With DFT (PBEsol), we obtain for Bi2Pd3Te2 (R-3m) a V/N of 22.2 Å³/atom.
Calculations on HfNb2N3 (P-3m1) (on the lattice of TiNb2N3) with DFT (PBEsol) yield a mean nearest-neighbour distance of 2.161 Å and a Hf-site bond length averaged over the 6 nearest neighbours of 2.164 Å.
Calculations on GeSiO4 (C222_1) with HSE06+D3(BJ) yield a calculated minimum vertical band gap of 6.307 eV.
Calculations on MoW2O9 (P-3m1) with DFT-LDA yield a calculated electronic band gap of 0.15 eV.
Calculations on Ni6MnV (Pmm2) with SevenNet-0 (machine-learned potential) yield a wavenumber of the lowest-lying optical phonon at the Brillouin zone centre (negative if imaginary) of 133.9 cm-1.
With r2SCAN meta-GGA, we obtain for Sn2Cu2AgNi3 (Cmmm) (+0.8% (100) biaxial strain) a near-Fermi-level density of states (DOS, window half-width ≈ 0.4 eV) of 0.492 states/eV per atom.
With PBE+D3(BJ), we obtain for LiNaB2O4 (I-4) (-3.6% axial strain in the [110] direction) a V/N of 7.9 Å³/atom.
With PET-OMAD-S (machine-learned potential), we obtain for Y2BiO2 (I4/mmm) (+1.5% biaxial strain in the (001) plane, other dimensions held) (remark: without LO-TO splitting) a highest-frequency Γ mode without LO–TO splitting of 506 cm-1.
With r2SCAN meta-GGA, we obtain for Co6WNb (P-6m2) (ferromagnetic (0001) planes stacked antiferromagnetically) a near-Fermi-level density of states (DOS, window half-width ≈ 0.2 eV) of 0.723 states/eV per atom and a maximum site-projected spin moment of 0.407 μB.
Experimentally, InSb (F-43m) has a highest zone-centre phonon of 179.5 cm⁻¹ (300 K, THz-TDS and far-FTIR reflectivity). With PBE+D3(BJ), we obtain for wurtzite indium antimonide (remark: without LO-TO splitting) a highest-frequency Γ mode without LO–TO splitting of 176 cm-1.
Calculations on MnGa (Pm-3m) with DFT (PBEsol) (remark: not the ground state) yield a magnetic moment per atom of 0.00 Bohr magnetons per atom.
With DFT (PBEsol), we obtain for Cu2Ru (Fm-3m) a wavenumber of the lowest-lying optical phonon at the Brillouin zone centre (negative if imaginary) of 174.6 cm-1.
Experimentally, AgRbF3 (tetragonal distorted perovskite, I4/mcm) has a highest zone-centre phonon of 477 cm⁻¹ (powder, 300 K, Raman). Calculations on AgRbF3 (Pm-3m) with DFT-LDA (remark: without LO-TO splitting) yield a highest-frequency Γ mode without LO–TO splitting of 478 cm-1.
With r2SCAN meta-GGA, we obtain for TiSc2PbO6 (R32) a density ρ of 5.713 g/cm³, a mean nearest-neighbour distance of 1.975 Å, a cell length a of 5.584 Å, a c lattice constant of 14.24 Å and a Pb-site bond length averaged over the 3 nearest neighbours of 2.377 Å.
With SevenNet-0 (machine-learned potential), we obtain for Al8CuRuIr2 (Cmmm) a V/N of 17.0 Å³/atom.
Calculations on A15 Ta3Ge (Pm-3n) with r2SCAN meta-GGA yield a V/N of 17.1 Å³/atom.
With PET-OMat-S (machine-learned potential), we obtain for Mo2WTaC4 (P-6m2) (+1.5% axial strain in the [1-100] direction) an E_strained − E_unstrained of 1.146 meV per atom and a tension-positive uniaxial stress of 1.957 GPa.
With HSEsol, we obtain for a two-dimensional structure of P2Se3 (diphosphorus triselenide) a CBM depth below vacuum of 3.37 eV.
With DFT (PBEsol), we obtain for Li3TaSe2Te2 (F-43m) a V/N of 32.5 Å³/atom.
With DFT (PBEsol), we obtain for Sc2Y3N5 (R-3m) a wavenumber of the lowest-lying optical phonon at the Brillouin zone centre (negative if imaginary) of 97.04 cm-1.
With DFT (PBEsol), we obtain for ZnMgSe2 (R3m) a V/N of 24.2 Å³/atom.
Calculations on V2NbTaN4 (Pmm2) with r2SCAN meta-GGA (remark: doubtful: it includes the strain energy of another functional's geometry) yield an E_form of -1.29 eV per atom.
Experimentally, CdAl2S4 (I-4) at ambient pressure has a highest zone-centre phonon of 446.9 cm⁻¹ (single crystal, Raman scattering at room temperature). Calculations on defect chalcopyrite cadmium thioaluminate (P = 6 GPa) with DFT (PBEsol) (remark: without LO-TO splitting) yield a highest-frequency Γ mode without LO–TO splitting of 497 cm-1.
Calculations on beta-silver telluride (+0.8% (010) biaxial strain) with r2SCAN meta-GGA (remark: doubtful) yield a near-Fermi-level density of states (DOS, window half-width ≈ 0.4 eV) of 0.041 states/eV per atom.